DFT results

AgInSn2 (P4/mmm), (110) surface, 7.0 Å film by r2SCAN => calculated energy band gap 0.00 eV
CdHg₂S₂Se (C2), neutral missing Se atom, 24-atom cell, from the pure elements by r2SCAN+D3(BJ) => E_f 1.39 eV
AlGaTi (I4₁/amd) by HSE06 (remark: doubtful: it includes the strain energy of another functional's geometry) => formation energy per atom -0.49 eV per atom
O₂Ti-II, Lu-for-Ti substitution, 1 in 16 by GAM (remark: doubtful: the moment doesn't fit the electron count, so bands are partly filled on this k-mesh) => calculated widest gap in the density of states around E_F 2.578 eV, calculated occupied-unoccupied gap 0.000 eV; vs lab value: O2Ti (Pbcn): band gap = 3.18 eV (powder, nanostructure, valence-loss EELS and UV-VIS diffuse reflectance)
V (Im3̄m), (101̄0) facet, 11.1 Å film by HSE06 => calculated energy band gap 0.00 eV; vs lab value: bulk V (Im-3m): band gap = 0 eV (a metal, no gap)
CoNi₃Si₄Yb₂ (C222) by r2SCAN (remark: doubtful) => mixing energy relative to YbNi₂Si₂ and YbCo₂Si₂ in the I4/mmm structure 1.198 meV/atom
Al₃CuTi₄ (R3m), (112̄0) facet, 4.3 Å film by PBEsol => electronic DOS in a window of about ±0.2 eV centered on the Fermi energy 1.152 states/eV per atom
Rb2PdH2 (I4/mmm), (001) surface, 12.7 Å film by r2SCAN+rVV10+SOC => conduction band minimum below the vacuum level 0.46 eV
As₃La₈PS₄ (R3̄m), Te-for-S substitution (site 2 of 2), 1 in 8 by PBEsol => electronic DOS in a window of about ±0.4 eV centered on the Fermi energy 0.395 states/eV per atom
AgY₃Zn₂ (P4/mmm), (101) facet, 10.1 Å film by HSE06 (remark: doubtful: it includes the strain energy of another functional's geometry) => surface energy 1.34 J/m2
BFe₂SiY (I4mm) by PBEsol (remark: doubtful: it relaxed to a cell whose proportions differ from the given one's by over 8%) => electronic DOS in a window of about ±0.2 eV centered on the Fermi energy 0.840 states/eV per atom, spin polarization around the Fermi energy -38.87 %, isotropic shear modulus μ (Hill approximation) 85.51 GPa, aggregate Young's modulus Y (VRH) 212.9 GPa, stiffness matrix element C11 263.9 GPa, stiffness matrix element C12 85.14 GPa
Ca₅MgS₆ (C2/m), (010) facet, 11.8 Å film by LDA => E_vac − E_VBM 4.64 eV